According to PBEsol, ScAgZn6 [Cmmm] (P4/mmm order) has an atomic volume of 15.2 A^3/atom.
Measurements on Ba2 La1 O6 Ru1 (P-1) find a volume of 15.59 Å³/atom (diffraction). According to CHGNet 0.3.0+D3(BJ) (machine-learned potential), Ba2 La1 O6 Ru1 [R-3] has an atomic volume of 15.8 A^3/atom.
According to PBEsol, As7 Ga8 Sb1 [R3] has an atomic volume of 21.6 A^3/atom.
At the SCAN+rVV10 level, Al2 O5 Zr1 [Cmcm] shows an atomic volume of 11.0 A^3/atom.
According to Stillinger-Weber (force field), Cd3Zn2Se5 [I-4m2] has an atomic volume of 25.6 A^3/atom.
At the r²SCAN level, InAlSe2 [I-42d] shows an atomic volume of 27.9 A^3/atom.
Experimentally, unstrained V3Pt (Pm-3n) has a volume of 13.95 Å³/atom (diffraction). At the MEAM (force field) level, A15 V3Pt [Pm-3n] (+2% biaxial strain in the (001) plane) shows an atomic volume of 14.3 A^3/atom.
At the PBEsol level, Mo2 Nb1 O6 Ti1 [R3] (pressurized to 10 GPa) (remark: doubtful) shows an atomic volume of 10.2 A^3/atom.
When SrO (Fm-3m) is measured, the volume is 17.18 Å³/atom (diffraction). According to LDA, B1 SrO has an atomic volume of 16.4 A^3/atom.
At the GFN1-xTB (tight binding) level, C1 Si9 Sn4 [Cm] (uniaxially strained by +0.8% along [001]) shows an atomic volume of 21.2 A^3/atom.
Measurements on unstrained Fe3 Sn1 (P63/mmc) find a volume of 13.98 Å³/atom (diffraction). According to r²SCAN, Fe3 Sn1 [P6₃/mmc] (ε_biax = +0.5% in the (10-10) plane) has an atomic volume of 14.2 A^3/atom.
According to r²SCAN, Pb1 Ta3 [I-42m] has an atomic volume of 20.0 A^3/atom.
At the PET-OMAD-S (machine-learned potential) level, Bi1 Co2 Mg1 O6 [R3] (ε_biax = -3% in the (0001) plane) shows an atomic volume of 9.7 A^3/atom.
According to PBEsol, Sn1 Te4 Y4 [C2/m] (ε_biax = +1.5% in the (100) plane) has an atomic volume of 31.7 A^3/atom.
According to vdW-DF2, Mn3Co4Pt3 [P3m1] (remark: doubtful: the run may have ended in a false, metastable or unconverged electronic or spin state) has an atomic volume of 13.8 A^3/atom.
According to MACE-MPA-0 (machine-learned potential), Al1 Fe3 Pt12 [P4/mmm] has an atomic volume of 15.0 A^3/atom.
According to PBEsol, FeCo2Rh [I4/mmm] has an atomic volume of 11.5 A^3/atom.
At the BEEF-vdW level, Ni12 Si3 Sn1 [P4/mmm] shows an atomic volume of 11.4 A^3/atom.
At the PBEsol level, Ir2 Pb3 Ru1 Sc3 [P-62m] shows an atomic volume of 18.9 A^3/atom.
At the PET-OMat-S (machine-learned potential) level, Mn1 Ni1 Rh1 Ta1 [I-4m2] shows an atomic volume of 13.9 A^3/atom.
At the PBEsol level, Al2 La1 O6 Sc1 [Imm2] (ε_biax = +1.6% in the (001) plane) shows an atomic volume of 10.4 A^3/atom.
According to HSE06, Ag2 Cl6 Lu1 Na1 [R3] (pressurized to 6 GPa) has an atomic volume of 22.1 A^3/atom.
According to r²SCAN+rVV10, Hf1 Se3 Te3 Zr2 [P3m1] has an atomic volume of 28.1 A^3/atom.
As measured, GeO2 (P42/mnm) has a volume of 9.21 Å³/atom (diffraction). At the Hartree-Fock level, beta-cristobalite-type GeO₂ [I-42d] shows an atomic volume of 17.4 A^3/atom.
According to r²SCAN, Au6 Co2 Ni1 [Fmmm] has an atomic volume of 15.6 A^3/atom.
At the PBEsol level, Sr2GeS3 [C2/c] shows an atomic volume of 24.8 A^3/atom.
According to PET-OMat-S (machine-learned potential), Ag2 In3 Zn3 [R32] has an atomic volume of 20.3 A^3/atom.
At the MACE-MPA-0 (machine-learned potential) level, Pb4 S3 Se2 Sn1 [I4/mmm] (ε_biax = +1.2% in the (110) plane) shows an atomic volume of 28.7 A^3/atom.
At the rev-vdW-DF2 level, Re3 S5 Se1 [P3m1] (remark: doubtful: it relaxed to a cell whose proportions differ from the given one's by over 8%) shows an atomic volume of 17.8 A^3/atom.
According to PBEsol, N5 Zr4 [C2/m] has an atomic volume of 12.9 A^3/atom.
At the HSEsol level, Ag4 Au5 Pd1 [P2/m] shows an atomic volume of 16.6 A^3/atom.
At the CHGNet 0.3.0 (machine-learned potential) level, Co1 Ir1 Lu2 [P4/mmm] (pressurized to 2.5 GPa) shows an atomic volume of 17.8 A^3/atom.